Crystal & Space group & System & Functional & Result & measured \\
\hline
TaNb3VN5 & R3m & at 2 GPa & r2SCAN & lattice constant a 3.077 Å; lattice constant c 37.60 Å; density 9.383 g/cm³; mean distance to the nearest neighbour 2.153 Å; shortest distance from N to its first shell of neighbours 2.064 Å; longest distance from N to its first shell of neighbours 2.231 Å & - \\
monoclinic MnFeCo2 & P2/m, monoclinic & uniaxial [100] strain of +2% & PBE & lattice constant a 2.525 Å; lattice constant b 3.995 Å; lattice constant c 4.692 Å; density 8.135 g/cm³; mean distance to the nearest neighbour 2.446 Å; shortest distance from Fe to its first shell of neighbours 2.440 Å & - \\
tetragonal ScGaAl2N4 & P-42m, tetragonal & at 5 GPa & PBEsol & lattice constant a 4.470 Å; lattice constant c 4.527 Å; density 4.124 g/cm³; mean distance to the nearest neighbour 1.921 Å; shortest distance from N to its first shell of neighbours 1.896 Å; longest distance from N to its first shell of neighbours 2.036 Å & - \\
orthorhombic ZrTaC2 & Pmm2, orthorhombic & - & PBE & lattice constant a 2.895 Å; lattice constant b 3.150 Å; lattice constant c 5.516 Å; density 9.777 g/cm³; mean distance to the nearest neighbour 2.281 Å; shortest distance from Ta to its first shell of neighbours 2.232 Å & - \\
orthorhombic GeO2 & C222_1, orthorhombic & - & PBEsol & lattice constant a 5.033 Å; lattice constant b 9.030 Å; lattice constant c 8.621 Å; density 3.547 g/cm³; mean distance to the nearest neighbour 1.739 Å; shortest distance from O to its first shell of neighbours 1.726 Å & GeO2 (phase not stated): density = 4.228 g/cm³ (given as specific gravity) \\
monoclinic Ta3Ge2Si4 & C2, monoclinic & uniaxial [100] strain of -1% & PBE & lattice constant a 4.826 Å; lattice constant b 8.460 Å; lattice constant c 6.674 Å; density 9.758 g/cm³; mean distance to the nearest neighbour 2.598 Å; shortest distance from Ta to its first shell of neighbours 2.622 Å & - \\
defect chalcopyrite CdGa2Se4 & - & - & r2SCAN & lattice constant a 5.814 Å; lattice constant c 10.81 Å; density 5.160 g/cm³; mean distance to the nearest neighbour 2.456 Å; shortest distance from Cd to its first shell of neighbours 2.660 Å; longest distance from Cd to its first shell of neighbours 2.660 Å & a = 5.743, c = 10.73 Å (defect chalcopyrite, 298 K), density = 5.32 g/cm³ (defect chalcopyrite) \\
trigonal GeSiO4 & P-3m1, trigonal & - & PBEsol & lattice constant a 5.412 Å; lattice constant c 8.943 Å; density 2.412 g/cm³; mean distance to the nearest neighbour 1.652 Å & - \\
hexagonal TaNbCo6 & P-6m2, hexagonal & uniaxial [0001] strain of -1.2% & PBEsol & lattice constant a 5.113 Å; lattice constant c 4.044 Å; density 11.38 g/cm³; mean distance to the nearest neighbour 2.451 Å; shortest distance from Ta to its first shell of neighbours 2.553 Å; longest distance from Ta to its first shell of neighbours 2.558 Å & - \\
Bi4Te3Se3 & - & sheet & PBE & lattice constant a 4.299 Å; lattice constant b 7.454 Å; mean distance to the nearest neighbour 2.979 Å; height between the outermost atoms 7.443 Å; shortest distance from Se to its first shell of neighbours 2.874 Å; longest distance from Se to its first shell of neighbours 3.159 Å & - \\
orthorhombic SnPb2SiGe4 & Amm2, orthorhombic & under biaxial strain of -0.75% in the (010) plane & r2SCAN & lattice constant a 4.254 Å; lattice constant b 8.607 Å; lattice constant c 12.18 Å; density 6.344 g/cm³; mean distance to the nearest neighbour 2.551 Å; shortest distance from Sn to its first shell of neighbours 2.602 Å & - \\
HfTiN2 & R3m & - & PBEsol & lattice constant a 3.335 Å; lattice constant c 16.29 Å; density 8.074 g/cm³; mean distance to the nearest neighbour 2.013 Å & - \\
rhombohedral LuAu3Al7 & R-3c, rhombohedral & uniaxial [11-20] strain of -1% & r2SCAN & lattice constant a 8.017 Å; lattice constant c 20.93 Å; density 8.222 g/cm³; mean distance to the nearest neighbour 2.622 Å; shortest distance from Lu to its first shell of neighbours 3.197 Å; longest distance from Lu to its first shell of neighbours 3.353 Å & unstrained LuAu3Al7 (R-3c): a = 7.991, c = 20.913 Å (diffraction) \\
calcite-type SrCO3 & R-3c, rhombohedral & uniaxial [1-100] strain of -3% & r2SCAN & lattice constant a 5.120 Å; lattice constant c 18.65 Å; density 3.407 g/cm³; mean distance to the nearest neighbour 1.535 Å; shortest distance from C to its first shell of neighbours 1.292 Å; longest distance from C to its first shell of neighbours 1.292 Å & unstrained SrCO3 (orthorhombic, Pnma): density = 3.785 g/cm³ \\
trigonal GaAl2PAs2 & P3m1, trigonal & under biaxial strain of -3.6% in the (0001) plane & PBEsol & lattice constant a 3.818 Å; lattice constant c 9.899 Å; density 4.045 g/cm³; mean distance to the nearest neighbour 2.370 Å; shortest distance from P to its first shell of neighbours 2.348 Å; longest distance from P to its first shell of neighbours 2.352 Å & - \\
rhombohedral Y3Sc2Al2N7 & R3m, rhombohedral & under biaxial strain of -1.5% in the (0001) plane & PBE & lattice constant a 3.202 Å; lattice constant c 55.52 Å; density 5.141 g/cm³; mean distance to the nearest neighbour 2.247 Å; shortest distance from Y to its first shell of neighbours 2.354 Å; longest distance from Y to its first shell of neighbours 2.363 Å & - \\